Simulation summary

PET-OMat-S (machine-learned potential) predicts that V6Mn4CoPd in I4/mmm has a bulk modulus of 204 GPa.

PET-OMat-S (machine-learned potential) predicts that B2 Ga2 In3 P7 in R3m, No. 160 has a bulk modulus of 74 GPa.

PET-OMat-S (machine-learned potential) gives ordered In₀.₂₅Al₀.₇₅Sb₀.₇₅As₀.₂₅ in R3m, No. 160 a bulk modulus of 48 GPa.

DFT-PBEsol predicts that Se1 Ti3 in Cmcm, No. 63 has a bulk modulus of 139 GPa.

PET-OMat-S (machine-learned potential) gives Ga3 Ir2 in P3̄m1, No. 164 a bulk modulus of 159 GPa.

DFT-PBEsol gives Al1 O3 Pb1 in P3̄1m, No. 162 a bulk modulus of 79 GPa.

PET-OMAD-S (machine-learned potential) predicts that cristobalite-like BPO₄ (at a pressure of 4 GPa) has a bulk modulus of 69 GPa. When BPO4 (I-4) is measured, the bulk modulus is 56 GPa (powder, high-pressure X-ray diffraction).

rVV10 gives ordered CdNSe₀.₅S₂.₅ in P1, No. 1 a bulk modulus of 41 GPa.

DFT-PBEsol predicts that Hf3NbN4 in Pmmm has a bulk modulus of 292 GPa.

DFT-PBEsol gives Ca1 Rh1 Sn3 in I4mm, No. 107 a bulk modulus of 73 GPa.

hybrid DFT (HSE06) gives Au4 La1 Pd1 in F4̄3m, No. 216 a bulk modulus of 120 GPa.

MACE-MPA-0 (machine-learned potential) predicts that Ba4Zn2Sb3P in Cm has a bulk modulus of 35 GPa.

DFT-PBEsol predicts that Ba2ZrMnO6 in Fm-3m (remark: not the ground state) has a bulk modulus of 174 GPa.

MACE-MPA-0 (machine-learned potential) predicts that Ca1 Mg2 P2 in P3̄m1, No. 164 has a bulk modulus of 64 GPa.

DFT-PBEsol predicts that VWP2 in Pmc21 has a bulk modulus of 205 GPa.

PET-MAD-S 1.6 (machine-learned potential) gives SrLaAu2Sb2 in P-3m1 a bulk modulus of 55 GPa.

DFT-PBEsol gives Al3 Ru1 Sn2 Y3 in P6̄2m, No. 189 a bulk modulus of 87 GPa.

DFT-PBEsol gives Al2 Ga1 Ir6 Zn3 in Immm, No. 71 a bulk modulus of 245 GPa.

SevenNet-l3i5 (machine-learned potential) gives CdYAl4 in Immm a bulk modulus of 60 GPa.

PET-OMAD-S (machine-learned potential) predicts that ordered Ga₀.₂₅Al₀.₇₅As in Pm, No. 6 has a bulk modulus of 69 GPa.

DFT-PBEsol predicts that LiMgRhH6 in F-43m has a bulk modulus of 59 GPa.

DFT (LDA) predicts that Ba2 S3 Sr1 in P3̄m1, No. 164 has a bulk modulus of 53 GPa.

PET-OMAD-S (machine-learned potential) gives In2GaAlSbP3 in Pm a bulk modulus of 64 GPa.

PET-OMat-S (machine-learned potential) gives N1 Ni3 in P6̄m2, No. 187 a bulk modulus of 212 GPa.

MACE-MPA-0 (machine-learned potential) predicts that MgHg2ZnO4 in Cm has a bulk modulus of 98 GPa.

hybrid DFT (HSE06) predicts that KLuIn2Br6 in R3 has a bulk modulus of 12 GPa.

SevenNet-l3i5 (machine-learned potential) gives Co1 Ta3 W2 in P4/mmm, No. 123 a bulk modulus of 247 GPa.

hybrid DFT (HSE06) predicts that Al2 Au1 Ti1 in P4/mmm, No. 123 has a bulk modulus of 136 GPa.

PET-OMat-S (machine-learned potential) gives Nb4VCr in Amm2 a bulk modulus of 176 GPa.

DFT-PBEsol predicts that Cu1 Li1 S4 Sc2 in I4̄2m, No. 121 has a bulk modulus of 56 GPa.

PET-OMat-S (machine-learned potential) gives Ag1 Cu1 Zn2 in I4̄m2, No. 119 a bulk modulus of 99 GPa.

PET-OMat-S (machine-learned potential) predicts that Ag1 Ir1 S2 in R3̄m, No. 166 has a bulk modulus of 96 GPa.